First-principles data

PBEsol run on Cd4SSeTe2 (Amm2), Br substituting for Se, 1 in 4 finished: theoretical largest Eg near the Fermi energy = 0.433 eV, theoretical ε(lowest unoccupied) − ε(highest occupied) = 0.000 eV
LDA run on MgZnSi2P4 (I-4), In substituting for Mg, 1 in 5 finished: theoretical largest Eg near the Fermi energy = 1.276 eV, theoretical ε(lowest unoccupied) − ε(highest occupied) = 0.000 eV
SOGGA run on monoclinic K₂HSBr (P2₁/m, #11), rubidium-for-potassium substitution (7-fold site), 1 in 12 finished: theoretical largest Eg near the Fermi energy = 3.418 eV, theoretical ε(lowest unoccupied) − ε(highest occupied) = 3.418 eV
DD-r2SCANH run on trigonal Sr₃Ti₂SnO₉ (P3̄m1, #164), zirconium-for-titanium substitution, 1 in 4 finished: theoretical largest Eg near the Fermi energy = 4.816 eV, theoretical ε(lowest unoccupied) − ε(highest occupied) = 4.816 eV
HSE03 run on rhombohedral TaTe₂H (R3m, #160), neutral vacant tellurium site (site 1 of 2), 28-atom cell finished: theoretical largest Eg near the Fermi energy = 0.601 eV, theoretical ε(lowest unoccupied) − ε(highest occupied) = 0.601 eV
r2SCAN+D3(BJ)-ATM run on chalcopyrite MgSiP₂ finished: theoretical largest Eg near the Fermi energy = 1.578 eV, theoretical ε(lowest unoccupied) − ε(highest occupied) = 1.578 eV [experiment: band gap 2.03 eV (chalcopyrite, 298 K, pseudodirect, E perpendicular to c, photoconductivity)]
r2SCAN+rVV10 run on triclinic Pb₄AsI₅ (P1̄, #2), neutral vacant lead site (next to 1 As and 5 I), 30-atom cell (remark: doubtful: the moment doesn't fit the electron count, so bands are partly filled on this k-mesh) finished: theoretical largest Eg near the Fermi energy = 0.968 eV, theoretical ε(lowest unoccupied) − ε(highest occupied) = 0.000 eV
r2SCAN+rVV10 run on tetragonal In₄AlP₄As (I4̄m2, #119), zinc-for-aluminum substitution, 1 in 5 finished: theoretical largest Eg near the Fermi energy = 1.208 eV, theoretical ε(lowest unoccupied) − ε(highest occupied) = 0.000 eV
SOGGA run on majindeite (Mg₂Mo₃O₈) (remark: doubtful: a label or description may not fit the structure that was computed) finished: theoretical largest Eg near the Fermi energy = 0.848 eV, theoretical ε(lowest unoccupied) − ε(highest occupied) = 0.848 eV
HSE06 run on tetragonal ZnGa₂Se₄ (P4̄2m, #111), germanium-for-gallium substitution, 1 in 8 finished: theoretical largest Eg near the Fermi energy = 1.141 eV, theoretical ε(lowest unoccupied) − ε(highest occupied) = 0.000 eV [experiment: undoped ZnGa2Se4 (phase not stated): band gap 2.2 eV (298 K, approximate)]
PBEsol run on orthorhombic PbHgZn₂Te₄ (Pmm2, #25) finished: theoretical largest Eg near the Fermi energy = 0.541 eV, theoretical ε(lowest unoccupied) − ε(highest occupied) = 0.541 eV
LDA run on B-Nb₂O₅ finished: theoretical largest Eg near the Fermi energy = 2.573 eV, theoretical ε(lowest unoccupied) − ε(highest occupied) = 2.573 eV [experiment: Nb2O5 (phase not stated): band gap 3.4 eV (n-type)]
PBE0 run on trigonal Ga₂AlP₃ (P3m1, #156) finished: theoretical largest Eg near the Fermi energy = 2.890 eV, theoretical ε(lowest unoccupied) − ε(highest occupied) = 2.890 eV
PBEsol run on monoclinic InAlN₂ (Cm, #8), neutral vacant indium site (site 2 of 3), 32-atom cell (remark: doubtful) finished: theoretical largest Eg near the Fermi energy = 0.365 eV, theoretical ε(lowest unoccupied) − ε(highest occupied) = 0.259 eV [experiment: Al0.5In0.5N (alloy, wurtzite, P63mc): optical gap 2.56 eV (film, sputtered on sapphire, degenerate n-type 10^20-10^21 cm-3, Burstein-Moss shifted)]
PBEsol run on triclinic RbSbS₂ (P1̄, #2) finished: theoretical largest Eg near the Fermi energy = 1.824 eV, theoretical ε(lowest unoccupied) − ε(highest occupied) = 1.824 eV
GW (G₀W₀@r2SCAN) run on YSc2InN4 (P2/m) finished: theoretical largest Eg near the Fermi energy = 1.645 eV, theoretical ε(lowest unoccupied) − ε(highest occupied) = 1.645 eV
HSE06 run on chalcopyrite CuAlS2 (I-42d), Ir substituting for Al, 1 in 8 (remark: doubtful: the run may have ended in a false, metastable or unconverged electronic or spin state) finished: theoretical largest Eg near the Fermi energy = 0.820 eV, theoretical ε(lowest unoccupied) − ε(highest occupied) = 0.000 eV [experiment: undoped CuAlS2 (chalcopyrite, I-42d): band gap 3.49 eV (direct)]
HSE06 run on Li2Cu2TeO6 (C2/m), Na substituting for Li, 1 in 8 finished: theoretical largest Eg near the Fermi energy = 3.858 eV, theoretical ε(lowest unoccupied) − ε(highest occupied) = 3.858 eV, total spin magnetic moment of the cell = 0.000 μ_B, largest local magnetic moment (spin contribution) = 0.744 μ_B
r2SCAN run on orthorhombic Mg₄PbSe₅ (Imm2, #44), tellurium-for-selenium substitution (next to 4 Mg), 10% Te finished: theoretical largest Eg near the Fermi energy = 1.840 eV, theoretical ε(lowest unoccupied) − ε(highest occupied) = 1.840 eV
HSE06 run on triclinic Tl₃Cu₃Ta₂S₈ (P1, #1), arsenic-for-sulfur substitution (site 1 of 4), 1 in 16 finished: theoretical largest Eg near the Fermi energy = 1.622 eV, theoretical ε(lowest unoccupied) − ε(highest occupied) = 0.990 eV, total spin magnetic moment of the cell = 1 μ_B, largest local magnetic moment (spin contribution) = 0.304 μ_B
M08-HX run on monoclinic BaH₂O₇Br₂ (C2/c, #15), selenium-for-oxygen substitution (site 4 of 4), 1 in 14 finished: theoretical largest Eg near the Fermi energy = 6.371 eV, theoretical ε(lowest unoccupied) − ε(highest occupied) = 6.371 eV
WC run on SrB2MnO6 (R-3), Se substituting for O, 1 in 24 finished: theoretical largest Eg near the Fermi energy = 1.282 eV, theoretical ε(lowest unoccupied) − ε(highest occupied) = 1.282 eV
HISS run on rhombohedral LiLa₂FeO₆ (R3̄, #148), silicon-for-lithium substitution, 1 in 4 (remark: not the ground state) finished: theoretical largest Eg near the Fermi energy = 3.103 eV, theoretical ε(lowest unoccupied) − ε(highest occupied) = 3.103 eV, total spin magnetic moment of the cell = 15 μ_B, largest local magnetic moment (spin contribution) = 3.430 μ_B
HSE12 run on orthorhombic MgY₂O₄ (Imma, #74) finished: theoretical largest Eg near the Fermi energy = 5.682 eV, theoretical ε(lowest unoccupied) − ε(highest occupied) = 5.682 eV
HSE06 run on tetragonal RbCl₂F (P4/mmm, #123), neutral interstitial lithium, 32-atom cell finished: theoretical largest Eg near the Fermi energy = 2.412 eV, theoretical ε(lowest unoccupied) − ε(highest occupied) = 2.412 eV, total spin magnetic moment of the cell = 1 μ_B, largest local magnetic moment (spin contribution) = 0.413 μ_B
r2SCAN run on orthorhombic BaCa₂ZnSe₄ (Cmcm, #63), neutral vacant selenium site (next to 4 Ca), 32-atom cell (remark: doubtful: the moment doesn't fit the electron count, so bands are partly filled on this k-mesh) finished: theoretical largest Eg near the Fermi energy = 1.426 eV, theoretical ε(lowest unoccupied) − ε(highest occupied) = 0.000 eV
r2SCAN run on MgAg2GeS4 (I-4), Pb substituting for Ge, 1 in 5 finished: theoretical largest Eg near the Fermi energy = 1.022 eV, theoretical ε(lowest unoccupied) − ε(highest occupied) = 1.022 eV
r2SCAN+D3(BJ)-ATM+SOC run on monoclinic Al₃N₂P (Cm, #8) finished: theoretical largest Eg near the Fermi energy = 0.581 eV, theoretical ε(lowest unoccupied) − ε(highest occupied) = 0.581 eV
HSE06 run on monoclinic SrYCuS₃ (P2₁/m, #11), neutral vacant yttrium site, 36-atom cell finished: theoretical largest Eg near the Fermi energy = 1.924 eV, theoretical ε(lowest unoccupied) − ε(highest occupied) = 0.000 eV
HSE06 run on stibnite Sb2S3 (Pnma), Ni substituting for Sb (5-fold site), 1 in 16 (remark: doubtful) finished: theoretical largest Eg near the Fermi energy = 0.770 eV [experiment: undoped Sb2S3 (orthorhombic, Pnma): band gap 1.72 eV (298 K, direct)]
HSEsol run on trigonal In₅Ga₃Se₄S₄ (P3m1, #156) finished: theoretical largest Eg near the Fermi energy = 0.909 eV, theoretical ε(lowest unoccupied) − ε(highest occupied) = 0.909 eV
r2SCAN run on 3R-ScCuO₂, gold-for-copper substitution, 12.5% Au finished: theoretical largest Eg near the Fermi energy = 2.333 eV, theoretical ε(lowest unoccupied) − ε(highest occupied) = 2.333 eV [experiment: undoped ScCuO2 (3-layer polytype, R-3m): optical gap 3.88 eV (powder, UV-vis absorption spectra)]